Q: What does r2SCAN give for Ti₄MnIn₂Al [P4/mmm]?
A: The shear modulus is 71 GPa and the Young's modulus E is 173 GPa.

Q: What does r2SCAN+U give for ZnFe₂Mo₂O₁₀ [P3m1]?
A: The shear modulus is 30 GPa and the Young's modulus E is 82 GPa.

Task: estimate the r2SCAN result for Na₂BaMgI₆ [Pc].
Answer: shear modulus 8 GPa and Young's modulus E 21 GPa

Q: What does r2SCAN give for U₄Co₄GaAl [P4/m]?
A: The shear modulus is 32 GPa and the Young's modulus E is 88 GPa.

Task: estimate the r2SCAN result for Co₃Si [Fm3̄m].
Answer: shear modulus 102 GPa and Young's modulus E 266 GPa

Task: estimate the r2SCAN result for Mn₂TiSe₄ [Cmmm].
Answer: shear modulus 30 GPa and Young's modulus E 75 GPa

Q: What does r2SCAN+U+rVV10 give for CuCoVO4 [Cmcm]?
A: The shear modulus is 49 GPa and the Young's modulus E is 132 GPa.

Task: estimate the r2SCAN result for LiBe₄P₃ [I4mm].
Answer: shear modulus 29 GPa and Young's modulus E 74 GPa

Q: What does r2SCAN give for EuCo₂C₂ [I4/mmm]?
A: The shear modulus is 90 GPa and the Young's modulus E is 227 GPa.

Task: estimate the r2SCAN result for ZnWN₂ [P3m1].
Answer: shear modulus 84 GPa and Young's modulus E 229 GPa

Task: estimate the r2SCAN+U result for NiGaMoO4 [Imma].
Answer: shear modulus 73 GPa and Young's modulus E 196 GPa

Task: estimate the r2SCAN result for L21 Cu₂MnAl.
Answer: shear modulus 54 GPa and Young's modulus E 142 GPa
When it is measured, the shear modulus is 50.9 GPa (300 K, Hill average of the elastic constants measured by Michelutti et al.) and the Young's modulus is 132.2 GPa (300 K, Hill average of the elastic constants measured by Michelutti et al.).

Q: What does r2SCAN+rVV10 give for NaCl-type magnesium selenide?
A: The shear modulus is 48 GPa and the Young's modulus E is 116 GPa.

Q: What does r2SCAN+U give for LuCu₃CrTc₃O₁₂ [R3̄]?
A: The shear modulus is 99 GPa and the Young's modulus E is 259 GPa.

Task: estimate the r2SCAN result for CoAlO₃ [R3̄].
Answer: shear modulus 158.5 GPa and Young's modulus E 396 GPa

Task: estimate the r2SCAN+U result for copper(I) ferrite (CuFeO₂) [P4₁2₁2].
Answer: shear modulus 18 GPa and Young's modulus E 51 GPa

Q: What does r2SCAN give for BeSiN2 [Cm]?
A: The shear modulus is 183 GPa and the Young's modulus E is 434 GPa.

Q: What does PBEsol give for CoCuBe [P4/mmm]?
A: The shear modulus is 86 GPa and the Young's modulus E is 225 GPa.

Q: What does r2SCAN give for B₂₈C₃ [P1]?
A: The shear modulus is 208 GPa and the Young's modulus E is 483 GPa.

Task: estimate the r2SCAN result for tetragonal scheelite BiVO4 [I41/a].
Answer: shear modulus 47 GPa and Young's modulus E 126 GPa

Q: What does r2SCAN give for Mn3IrCu8Te2 [R-3m]?
A: The shear modulus is 17 GPa and the Young's modulus E is 43 GPa.

Task: estimate the r2SCAN result for CoPN₂ [Fdd2].
Answer: shear modulus 100 GPa and Young's modulus E 261 GPa

Task: estimate the r2SCAN+rVV10 result for SO2F2 [Fmm2].
Answer: shear modulus 8 GPa and Young's modulus E 19 GPa

Q: What does r2SCAN give for Cu₂Cr₃TeS₄ [P6/mmm]?
A: The shear modulus is 13 GPa and the Young's modulus E is 36 GPa.